BiCuS2 [No. 43], (100)-oriented surface, t_film = 9.5 Å; hybrid DFT (HSE06); theoretical E_g^dir: 1.564 eV; vs measured: bulk BiCuS2 (Pnma): band gap 1.65 eV
Mg2P2Sr [No. 164], (11-20)-oriented surface, t_film = 8.6 Å; hybrid DFT (HSE06); theoretical E_g^dir: 2.243 eV
scandium aluminate perovskite, (100)-oriented surface, t_film = 7.8 Å; hybrid DFT (HSE06); theoretical E_g^dir: 4.815 eV
Li4BaAs2 [R-3m]; DFT (r2SCAN); theoretical E_g^dir: 1.597 eV
CoH6Rb3 [No. 225]; hybrid DFT (HSE06); theoretical E_g^dir: 4.441 eV
CsInBr3 [R-3], (10-10) surface, 4.7 Å film; HISS; theoretical E_g^dir: 2.977 eV
Cl4Cs2O2Ru [No. 139], (100)-oriented surface, t_film = 7.2 Å; HISS+SOC; theoretical E_g^dir: 3.974 eV
AuCsS [No. 63], (100)-oriented surface, t_film = 10.4 Å; MS2; theoretical E_g^dir: 2.086 eV
ordered HfS1.6Se0.4 [No. 12]; HISS; theoretical E_g^dir: 2.178 eV; m_h* (harmonic average over directions): 0.761 m_0
InLi2SbSe4 [No. 119], (100)-oriented surface, t_film = 5.6 Å; DFT (PBEsol); theoretical E_g^dir: 0.741 eV
potassium hexafluorophosphate [No. 148], (11-20)-oriented surface, t_film = 3.7 Å; r2SCAN+D3(BJ)-ATM; theoretical E_g^dir: 8.456 eV
SiO2, (10-11) film, about 14 Å thick; HISS; theoretical E_g^dir: 4.888 eV
ordered Ga0.2Al0.8N [No. 82], (100)-oriented surface, t_film = 7.0 Å; hybrid DFT (HSE06); theoretical E_g^dir: 1.721 eV
Cs2KIrF6 [Fm-3m], (110) surface, 6.4 Å film; HISS; theoretical E_g^dir: 4.298 eV
ordered PbS0.75Se0.25 [No. 11], (001)-oriented surface, t_film = 11.9 Å; hybrid DFT (HSE06); theoretical E_g^dir: 1.803 eV
HgTlCl, (100) film, about 9 Å thick (on the ordered crystal's own axes), with Br for the outermost Cl; hybrid DFT (HSE06); theoretical E_g^dir: 2.124 eV
KNaZnO2 [C2/c], (110) surface, 9.7 Å film; DFT (PBEsol); theoretical E_g^dir: 1.592 eV
AlInSrTe4 [No. 125], (100)-oriented surface, t_film = 12.4 Å; HSE12; theoretical E_g^dir: 2.303 eV
AlGaInP3 [No. 9], (010)-oriented surface, t_film = 5.9 Å; DFT-LDA; theoretical E_g^dir: 0.830 eV
Pb2CdO2I2 [C2/m], sheet, 1 layer; HISS; theoretical E_g^dir: 3.780 eV
AgCl6Rb2Rh, (10-10)-cut slab, ~12 Å thick, indexed on the ordered crystal's axes, outermost Rb replaced by Na; hybrid DFT (HSE06); theoretical E_g^dir: 2.968 eV
CuCd2InSe4 [Cm]; hybrid DFT (HSE06); theoretical E_g^dir: 0.676 eV; vs measured: CuCd2InSe4 (alloy, F-43m): band gap 1.05 eV
K2PdTe2 [No. 71]; vdW-DF-cx; theoretical E_g^dir: 1.022 eV
Cl2Fr4O [No. 139], (100)-oriented surface, t_film = 5.8 Å; hybrid DFT (HSE06); theoretical E_g^dir: 1.815 eV